First-principles data

## monoclinic Al3As2Sb in Cm, No. 8
DFT (PBEsol) results
volume: 24.9 A^3/atom

## tetragonal ordered Cd0.5Zn0.5Te in P-4m2, No. 115
DFT (r2SCAN) results
volume: 31.8 A^3/atom

## orthorhombic ordered BaZr0.5Ti0.5O3 in Amm2, No. 38
PET-OMat-S (machine-learned potential) results
volume: 14.5 A^3/atom

## NaLiNb2O6 in R3
DFT (PBE) results
volume: 11.8 A^3/atom

## tetragonal K3Mo2OBr10 in I4/mmm, No. 139
MACE-MPA-0 (machine-learned potential) results
volume: 33.4 A^3/atom

## HfGeO4 in Pnc2
DFT-LDA results
remark: doubtful: it relaxed to a cell whose proportions differ from the given one's by over 8%
volume: 9.9 A^3/atom
experiment: HfGeO4 (I41/a): volume = 10.34 Å³/atom (diffraction)

## Mg2Zn5O7 in Cm, -1.2% biaxial strain in the (001) plane
DFT (PBEsol) results
volume: 11.7 A^3/atom

## tetragonal ordered Cs0.5K0.5F in P4/mmm, No. 123
DFT-LDA results
volume: 21.6 A^3/atom

## trigonal AlBN2 in P3m1, No. 156
DFT (PBE) results
volume: 8.3 A^3/atom

## Sr2ZrSnO6 in I4/m, +0.8% uniaxial strain along [001]
DFT (PBEsol) results
volume: 13.6 A^3/atom

## tetragonal PtS, (100) plane strained biaxially by +3%
MACE-MPA-0 (machine-learned potential) results
volume: 19.6 A^3/atom
experiment: unstrained PtS (P42/mmc): volume = 18.36 Å³/atom (diffraction)

## hexagonal NiB in P63/mmc, No. 194, (0001) plane strained biaxially by +2%
RPBE results
volume: 8.9 A^3/atom
experiment: unstrained NiB (Cmcm): volume = 8.02 Å³/atom (diffraction)

## Ba3B2As4 in P212121, at 2 GPa
DFT (PBEsol) results
volume: 28.3 A^3/atom

## rhombohedral KAsF6, under uniaxial strain of +3% in the [11-20] direction
PET-MAD-S 1.6 (machine-learned potential) results
volume: 14.0 A^3/atom
experiment: unstrained KAsF6 (R-3): volume = 14.17 Å³/atom (291 K, diffraction)

## CsCl-type RbBr
rev-vdW-DF2 results
volume: 34.3 A^3/atom
experiment: RbBr (Fm-3m): volume = 40.65 Å³/atom (diffraction)

## monoclinic RuPtCu2Al8 in C2, No. 5, (001) plane strained biaxially by +0.5%
DFT (PBE) results
volume: 15.6 A^3/atom

## orthorhombic FeCoPtMn in Pmmm, No. 47
DFT (PBEsol) results
remark: not the ground state
volume: 11.8 A^3/atom

## tetragonal Ba2TiSnO6 in P4/mmm, No. 123, (110) plane strained biaxially by -2%
DFT (PBE) results
volume: 13.6 A^3/atom

## rhombohedral IrCu2Al in R3m, No. 160, under an applied pressure of 7.5 GPa
PET-OMAD-S (machine-learned potential) results
volume: 12.2 A^3/atom

## W2Se3Te in Pmn21
PBE+D3(BJ) results
volume: 21.1 A^3/atom

## hexagonal InNbS4 in P-6m2, No. 187, (0001) plane strained biaxially by +1.6%
PBE+D3(BJ) results
volume: 20.2 A^3/atom

## tetragonal ordered Ca0.5Sr0.5SnO3 in P4/mmm, No. 123
MACE-MPA-0 (machine-learned potential) results
volume: 13.7 A^3/atom

## pyrite-type PtBi2 in Pa-3
DFT (PBE) results
volume: 27.0 A^3/atom
experiment: volume = 25.08 Å³/atom (diffraction)

## cubic AsTe in Fm-3m, No. 225
DFT (PBEsol) results
volume: 25.0 A^3/atom